First-principles data

With r²SCAN+rVV10, we obtain for příbramite (copper antimony diselenide) (at 300 K) a κ_lat (a axis) of 1.6 W/m-K, a lattice thermal conductivity along the b axis of 2.4 W/m-K and a c-axis phonon thermal conductivity k_ph of 1.0 W/m-K. Experiment gives CuSbSe2 (Pnma) a thermal conductivity of 2 W/(m K) (polycrystal, 295 K) and a thermal conductivity of 1.49 W/(m K) (300 K).

With r²SCAN+rVV10, we obtain for NH₄In(HPO₃)₂ (space group P6₃mc) a formation energy per atom of -1.42 eV atom⁻¹.

Calculations on electrons as charge carriers in In₂TeSe₂ (space group C2/m) with r²SCAN with spin–orbit coupling (remark: The undoped crystal's own electrons and holes change the coefficient by 10 μV/K or more up to 10¹⁹ per cm³ at 900 K, and the second set's often at heavier doping and lower temperature too. Those values hang on the gap, and on giving electrons and holes the same relaxation time. r2SCAN usually makes a gap too narrow. HSE06 gives these bands a gap of 0.91 eV) yield a maximum PF/τ at 300 K of 15 ×10¹⁰ W/(m K² s), a maximum PF/τ at 600 K of 36 ×10¹⁰ W/(m K² s) and a maximum PF/τ at 900 K of 51 ×10¹⁰ W/(m K² s).

With r²SCAN, we obtain for Pb2CrO5 (space group C2/m) an average Pb vibrational frequency ω_av of 79 cm⁻¹, an average Cr vibrational frequency ω_av of 437 cm⁻¹ and an average O vibrational frequency ω_av of 389 cm⁻¹.

Calculations on A-site-ordered perovskite ErCu₃Fe₄O₁₂ with HSE yield an electronic part of the relative permittivity (ε_el) of 7.87, a refractive index n of 2.81, a n_max − n_min of 0.000, a R (below E_g) of 0.225 and a high-frequency polarizability α_∞ of 33.0 Å³ per formula unit.

Calculations on ZnMnGa₄S₈ (space group C2) with r²SCAN and HSE06 yield a maximum thickness-shear-mode (TSM) coupling coefficient k² of 0.6 %, a largest effective transverse piezoelectric coefficient of a clamped film of 0.16 C/m² and a largest piezoelectric energy harvesting (PEH) figure of merit of 0.34 GPa.

With r²SCAN with spin–orbit coupling, we obtain for AgGa₅Se₄S₄ (space group P4̄2m) (remark: The undoped crystal's own electrons and holes change the coefficient by 10 μV/K or more up to 10¹⁸ per cm³ at 900 K, and the second set's often at heavier doping and lower temperature too. Those values hang on the gap, and on giving electrons and holes the same relaxation time. r2SCAN usually makes a gap too narrow. HSE06 gives these bands a gap of 1.49 eV) a thermopower S (undoped, a direction, 600 K) of -307 μV/K, a thermopower S (undoped, a direction, 900 K) of -190 μV/K, a thermoelectric power of the undoped crystal parallel to the c axis at 600 K of -833 μV/K and a thermoelectric power of the undoped crystal parallel to the c axis at 900 K of -601 μV/K.

With r²SCAN, we obtain for KCO₂N₃ (space group P2₁/c) a mass-specific isochoric heat capacity at 298 K of 0.889 J/(g K).

With r²SCAN+rVV10, we obtain for Ag₃NbSe₄ (space group P4̄3m) (at 300 K) a frequency at 50% cumulative lattice thermal conductivity of 19 cm⁻¹ and a frequency at 90% cumulative lattice thermal conductivity of 48 cm⁻¹.

Calculations on SrMgB₂O₅ (space group P2₁/c) (at 600 K) with r²SCAN yield a κ_lat (a axis) of 1.1 W/m-K, a lattice thermal conductivity along the b axis of 1.8 W/m-K and a c-axis phonon thermal conductivity k_ph of 1.7 W/m-K.

Calculations on positive charge carriers (holes) in La₃Zn₂Sb₃O₁₄ (space group R3̄m) with HSE06 with spin–orbit coupling yield a thermopower S with 1e+18 carriers/cm³ at 600 K of 708 μV/K, a thermopower S with 1e+19 carriers/cm³ at 600 K of 510 μV/K, a thermopower S with 1e+20 carriers/cm³ at 600 K of 314 μV/K and a thermopower S with 1e+21 carriers/cm³ at 600 K of 132 μV/K.

Calculations on SrTeSe₃ (space group Pnma) with r²SCAN+rVV10 (remark: has imaginary modes; without LO-TO splitting) yield an ω_max(Γ) of 212 cm⁻¹.

Calculations on electrons in Hg4BeSe5 (space group I-4) with r²SCAN with spin–orbit coupling (remark: The undoped crystal's own electrons and holes change the coefficient by 10 μV/K or more up to 10¹⁸ per cm³ at 600 K and up to 10¹⁹ at 900 K, and the second set's often at heavier doping and lower temperature too. Those values hang on the gap, and on giving electrons and holes the same relaxation time. r2SCAN usually makes a gap too narrow. HSE06 gives these bands a gap of 0.50 eV) yield a maximum power factor per unit relaxation time (PF/τ) for Seebeck magnitudes ≥ 100 μV/K at 300 K of 0.43 ×10¹⁰ W/(m K² s), a maximum power factor per unit relaxation time (PF/τ) for Seebeck magnitudes ≥ 100 μV/K at 600 K of 1.6 ×10¹⁰ W/(m K² s) and a maximum power factor per unit relaxation time (PF/τ) for Seebeck magnitudes ≥ 100 μV/K at 900 K of 3.3 ×10¹⁰ W/(m K² s).

Calculations on VGe₂ (vanadium digermanide) (space group P6₂22) with r²SCAN yield a V RMS displacement per axis at 298 K of 0.062 Å and a Ge RMS displacement per axis at 298 K of 0.069 Å.

With HSE06 with spin–orbit coupling, we obtain for electrons as charge carriers in LiGaSi₂O₆ (space group C2/c) a thermopower S with 1e+18 carriers/cm³ at 600 K of -480 μV/K, a thermopower S with 1e+19 carriers/cm³ at 600 K of -286 μV/K and a thermopower S with 1e+20 carriers/cm³ at 600 K of -115 μV/K.

With r²SCAN, we obtain for Ag2MgSnS4 (space group I-4) an elastic stiffness constant C11 of 68.6 GPa, an elastic stiffness constant C12 of 51.4 GPa, an elastic stiffness constant C13 of 51.1 GPa, an elastic stiffness constant C33 of 67.3 GPa, an elastic stiffness constant C44 of 19.8 GPa and an elastic stiffness constant C66 of 23.3 GPa.